First-principles data

- UZr₂O₆ [No. 59]: r²SCAN+rVV10 E_form -3.69 eV per atom
- iron trifluoride (FeF₃) [No. 204]: DFT (r2SCAN) magnetic moment 0.00 Bohr magnetons per atom
- Fe₂(AsO₄)Cl [No. 88]: r²SCAN+U crystallographic density Dx 4.12 g/cm^3, energy relative to competing phases 95 meV per atom
- Na₄Lu₃FeO₈ [No. 12]: r²SCAN+U crystallographic density Dx 6.66 g/cm^3, energy relative to competing phases 23 meV per atom
- BaSc₂S₄ [No. 63]: r²SCAN+rVV10 weight loss as sulfur in the first decomposition step 5.4 %
- LuVGe [No. 129]: DFT (r2SCAN) cell volume per atom 18.3 Å3/atom
- Ca4Gd3At17 [P1]: DFT (r2SCAN) cell volume per atom 50.3 Å3/atom
- SnGeS2 [Cm]: r²SCAN+rVV10 E_form -0.38 eV per atom
- MnPt₇ [No. 225]: DFT (r2SCAN) cell volume per atom 15.2 Å3/atom
- LiAlP₂S₆ [No. 149]: DFT (r2SCAN) calculated direct gap Eg^dir 2.68 eV
- Lu9Al7O24 [R-3c]: hybrid DFT (HSE06) calculated direct gap Eg^dir 5.77 eV, crystallographic density Dx 7.66 g/cm^3
- M-type LuTaO4 [C2/c]: hybrid DFT (HSE06) calculated direct gap Eg^dir 5.89 eV
- Heusler Ni₂ZrIn: DFT (r2SCAN) cell volume per atom 15.4 Å3/atom
- FePS₄ [No. 11]: r²SCAN+rVV10 E_form -0.35 eV per atom
- CaUMoO₆ [No. 2]: r²SCAN+U crystallographic density Dx 6.72 g/cm^3, energy relative to competing phases 50 meV per atom
- UCoAs₂ [No. 129]: DFT-PBE max. atomic moment 1.47 μ_B, Js 0.00 T, unsigned degree of spin polarisation at EF 0.0 %, E(lowest non-FM order) − E(FM) -27 meV per magnetic atom; vs measured: net moment = 0.45 μB/atom (roughly)
- Mn₃RhAl₄ [No. 123]: DFT (r2SCAN) crystallographic density Dx 5.71 g/cm^3, energy relative to competing phases 56 meV per atom, cohesive energy 4.17 eV per atom, DOS at EF 0.32 per eV per atom
- Li7SbS2 [I41md]: DFT-PBE magnetic moment 0.00 Bohr magnetons per atom
- Th₃NbIn₂Sn₃ [No. 63]: DFT (r2SCAN) cell volume per atom 26.8 Å3/atom
- NiPd3 [I4/mmm]: DFT-PBE magnetic moment 0.46 Bohr magnetons per atom
- uranium oxytelluride (UOTe) [No. 129]: r²SCAN+rVV10 crystallographic density Dx 10.44 g/cm^3, energy relative to competing phases -52 meV per atom, cohesive energy 6.20 eV per atom, DOS at EF 0.17 per eV per atom; vs measured: density = 10.55 g/cm³ (tetragonal)
- VTcCl₆ [No. 2]: r²SCAN+U+rVV10 magnetic moment 0.75 Bohr magnetons per atom
- Ta₃NbCoOs₃ [No. 166]: DFT (r2SCAN) max. atomic moment 1.79 μ_B, Js 0.00 T, unsigned degree of spin polarisation at EF 0.0 %, E(lowest non-FM order) − E(FM) -9 meV per magnetic atom
- Ta₃WNi₄ [No. 123]: DFT (r2SCAN) magnetic moment 0.00 Bohr magnetons per atom